## rocksalt zirconium nitride, pressure: 2.5 GPa
PET-OMAD-S (machine-learned potential) results
mean atomic volume: 12 Å3/atom
lab value: ZrN (Fm-3m) at ambient pressure: volume 11.99 Å³/atom (diffraction)

## Nb3In [Pm-3n]
DFT (r2SCAN) results
mean atomic volume: 19 Å3/atom
lab value: volume 18.64 Å³/atom (diffraction)

## YGaN2 [P3m1]
DFT (LDA) results
mean atomic volume: 14 Å3/atom

## ordered Zn0.5Hg0.5Se [P-4m2]
PET-OMAD-S (machine-learned potential) results
mean atomic volume: 25 Å3/atom

## LaAuGe [P63mc], +0.75% biaxial strain parallel to (0001)
r2SCAN+SOC results
strain energy Es: 1.241 meV atom⁻¹
mean biaxial stress (tension positive): 1.222 GPa

## Pb3NBi [Pm-3m], with the lattice vectors of Ca3NBi
DFT (PBEsol) results
theoretical Eg: 0.0 eV

## Cu3Sn [P63/mmc]
DFT (PBEsol) results
density of electronic states g(E) within roughly 0.2 eV on either side of the Fermi level: 0.257 states/eV per atom

## MoH2 [I4/mmm], on the lattice of TiH2
DFT (PBE) results
density of electronic states g(E) within roughly 0.2 eV on either side of the Fermi level: 0.418 states/eV per atom
mean Fermi velocity ⟨vF⟩: 5.454 10⁵ m/s